Computed values

When Cu3Zn2Pd (P-3m1) is calculated with PBEsol (remark: doubtful: the cell and its end members may not have kept one structure), the enthalpy of mixing ΔH_mix from the Pm-3m end members CuZn and CuPd is -59.47 meV per atom.
We ran PBE on Cu6Ni (No. 12) and found that its electronic DOS in a window of about ±0.2 eV centered on the Fermi energy is 0.434 states/eV per atom.
We ran LDA on O at the N position in Na2NBr (No. 187) (1/8 substitution) and found that its electronic DOS in a window of about ±0.4 eV centered on the Fermi energy is 0.315 states/eV per atom.
When ordered Si1.5Ge0.5C (No. 20) is calculated with PET-OMat-S (machine-learned potential), the isotropic shear modulus μ (Hill approximation) is 109.4 GPa, the Young's modulus (Voigt–Reuss–Hill average) is 262.4 GPa, the ν_VRH is 0.199, the calculated Vickers hardness (empirical relation) is 16.52 GPa, the longitudinal wave speed c_L in a polycrystal is 8.863 km/s and the polycrystalline shear wave velocity is 5.433 km/s.
When ordered PdGe0.5Si0.5 (100) (No. 31) (5.2 Å thick layer) is calculated with r2SCAN, the electronic DOS in a window of about ±0.2 eV centered on the Fermi energy is 0.369 states/eV per atom.
When Al2InSc4N7 (No. 8) is calculated with LDA (remark: doubtful: it includes the strain energy of another functional's geometry), the heat of formation is -1.7 eV per atom.
When BeNaAs (11-20) (No. 194) (5.7 Å thick layer) is calculated with BLYP, the conduction band minimum below the vacuum level is 2.9 eV.
We ran PBE+D3(BJ) on As substituting for Se (site 1 of 4) in a sheet of Sn2GeS2Se4 (12.5% As) (remark: doubtful) and found that its total spin magnetic moment of the cell is 0.000 μB and its maximum local spin moment is 0.000 μB.
When GaTh (No. 62) is calculated with r2SCAN, the cell parameter a is 16.43 Å, the lattice parameter b is 4.126 Å and the lattice parameter c is 6.071 Å. When it is measured, a = 16.346, b = 4.136, c = 6.053 Å (diffraction, on the paper's own axes).
When AlGaCu (110) (No. 216) (10.1 Å thick layer) is calculated with PBE+D4, the work function φ is 4.5 eV.
We ran PBE on neutral Sc on the Cu site in B2 CuSc (No. 221) (cell size N_atoms = 32) and found that its mean outward relaxation of the nearest neighbours around the defect is 0.128 Å and its maximum host-atom displacement is 0.133 Å.
We ran PBE on Ge at the Si position (site 1 of 2) in ordered Co2Hf0.5Zr0.5Si2 (No. 65) (x_Ge = 8.33%) and found that its cell parameter a is 5.292 Å, its lattice parameter b is 9.671 Å, its lattice parameter c is 5.291 Å, its average distance from the impurity site to the 5 nearest atoms is 2.320 Å and its ΔV_atom/V_atom is 0.699 %.
We ran PBEsol on ordered Hf0.5Ti0.5Si2 (001) (No. 12) (12.8 Å thick layer) and found that its E_surf is 1.7 J/m².
We ran PBE on a neutral missing Ge atom in ordered Sn0.5Ge0.5 (No. 166) (cell size N_atoms = 28) and found that its mean outward relaxation of the nearest neighbours around the defect is -0.470 Å and its maximum host-atom displacement is 0.675 Å.
When the (100) surface of SnSi2CGe2 (Imm2) (3.8 Å film) is calculated with LDA, the E_surf is 1.0 J/m².
When a neutral Si vacancy (site 7 of 7) in Si7Ge (Cm) (32-atom cell, Ge-rich) is calculated with r2SCAN (remark: doubtful: the cell, or its vacuum, may be too small for this result), the formation energy is 3.0 eV.